ordered Ga0.75Al0.25As (P-4m2) was studied in r²SCAN, where its polycrystalline transverse sound velocity equals 3.103 km/s and its Debye temperature from elastic constants equals 361.2 K.
SrPbRu2O6 (I-42m) (+1% biaxial strain in the (110) plane) was studied in MACE-MPA-0 (machine-learned potential), where its E_strained − E_unstrained equals 1.715 meV atom⁻¹ and its mean in-plane stress σ∥ (positive = tensile) equals 2.142 GPa.
Within PET-OMat-S (machine-learned potential), Ge5Si2C3 (R3m) is found to have a bulk modulus B0 of 101 GPa.
As measured, SiC (cubic, F-43m) has a smallest direct gap of 6.0 eV (300 K). Within GW (G₀W₀@PBE), 2H-SiC (P63mc) (started as wurtzite) is found to have a theoretical Eg (direct) of 5.005 eV.
An isolated sheet of gallium(II) sulfide (constrained to the GaSe lattice) was studied in rSCAN, where its theoretical Eg equals 1.81 eV.
In3GaTe4 (I422) (-1.6% uniaxial strain along [001]) was studied in LAK (remark: doubtful: so small a gap may close between the k-points), where its theoretical Eg equals 0.10 eV.
EuTb2Cr2O7 (C2/m) was studied in PBE+U, where its length of lattice vector a equals 5.606 Å, its b-axis lattice constant equals 19.37 Å, its lattice parameter c equals 5.511 Å and its lattice angle β of the conventional cell equals 90.20 deg.
Within LDA, PrAu2Al2 (P4/nmm) is found to have a net magnetization of 0.45 μ_B/atom.
Within LAK, HfTa3O8 (C2/m) is found to have a theoretical Eg of 0.00 eV.
Within LDA (VWN), TiCu (P-6m2) is found to have a DOS within ~0.2 eV of EF of 1.083 states/eV per atom and a mean Fermi velocity ⟨vF⟩ of 2.890 10⁵ m/s.
Within PET-OMat-S (machine-learned potential), Cu2GaScSe4 (I-4) is found to have a formation energy from the elements of -0.71 eV/atom.
ordered Hf0.5Zr0.5S2 (P3m1) was studied in rev-vdW-DF2, where its bulk modulus B0 equals 37 GPa.
MoTiN2 (C2) was studied in PBEsol, where its atomic volume equals 9.6 Å³/atom.
Within PBEsol, ordered Hf0.2Zr0.8O2 (I4/mmm) (ε_biax = -1.5% in the (001) plane) is found to have an effective mass of electrons of 0.71 m_0.
Within PBEsol, Ge3Sn (R3m) is found to have a DOS within ~0.2 eV of EF of 0.058 states/eV per atom.
RuCoSi2 (P2_1) (ε_biax = -3% in the (001) plane) was studied in PBEsol, where its length of lattice vector a equals 4.423 Å, its b-axis lattice constant equals 4.424 Å, its lattice parameter c equals 4.718 Å, its density ρ equals 7.776 g/cm^3, its mean nearest-neighbour distance equals 2.307 Å and its d_min(Co–first shell) equals 2.307 Å.
Within LDA, PbSiGe2 (P-4m2) (remark: doubtful: it includes the strain energy of another functional's geometry) is found to have a formation energy from the elements of 0.22 eV/atom.
TiSSe (P-3m1) was studied in GFN1-xTB (tight binding) (remark: doubtful: it relaxed to a cell whose proportions differ from the given one's by over 8%), where its DOS within ~0.4 eV of EF equals 0.858 states/eV per atom and its relative energy taking the P-6m2 atomic ordering with 0% unlike-species pairs as zero equals 0.150 meV atom⁻¹.
Within PBE, YPd2Si2 (I4/mmm) (remark: without LO-TO splitting) is found to have an ω_max(Γ) of 438 cm^-1.
Within MACE-MPA-0 (machine-learned potential), Ta2Ir3Pt3B2 (P4mm) is found to have a formation energy from the elements of -0.26 eV/atom.
In4TeSeS2 (P3m1) was studied in PET-MAD-S 1.6+D3(BJ) (machine-learned potential) (remark: without LO-TO splitting), where its ω_max(Γ) equals 272 cm^-1.
Within PBE, TaSiC2 (R3m) (remark: doubtful: it includes the strain energy of another functional's geometry) is found to have a formation energy from the elements of 0.06 eV/atom.
Within HSE06@PBE, GeSi2O6 (C222) (+3% (001) biaxial strain, out-of-plane dimension fixed) is found to have a theoretical Eg (direct) of 6.262 eV.
As measured, unstrained NbN (P63/mmc) has a volume of 10.55 Å³/atom (diffraction). Within PET-OMAD-S (machine-learned potential), δ′-NbN (P63/mmc) (+1% uniaxial strain along [0001]) is found to have an atomic volume of 10.5 Å³/atom.
InAlO3 (R32) was studied in PBE, where its density ρ equals 5.784 g/cm^3, its mean nearest-neighbour distance equals 1.991 Å, its length of lattice vector a equals 5.238 Å, its lattice parameter c equals 13.76 Å and its average In-site bond length (6 nearest neighbors) equals 2.204 Å.
Within mBJ, ordered PbSe0.25Te0.75 (R-3m) is found to have a theoretical Eg (direct) of 1.170 eV.
TaSiCSn (Pmm2) was studied in PBEsol, where its atomic volume equals 16.5 Å³/atom.
Within PBE, GaVC2 (P6_3mc) is found to have an atomic volume of 12.5 Å³/atom.
Experiment gives NiCl2 (R-3m) a band gap of 4.7 eV (single crystal, 100 K, photoconductivity). Within HSEsol, CdCl2-type nickel chloride is found to have a theoretical Eg of 3.83 eV.
Ti2BiAlO6 (P4/mmm) was studied in PBEsol, where its atomic volume equals 11.7 Å³/atom.
Within PBEsol, otavite (cadmium carbonate) (R-3c) is found to have an effective mass of electrons of 0.56 m_0.
Within r²SCAN, SrTiN2 (P4/nmm) (at 10 GPa) (remark: doubtful) is found to have an effective mass of electrons of 0.26 m_0.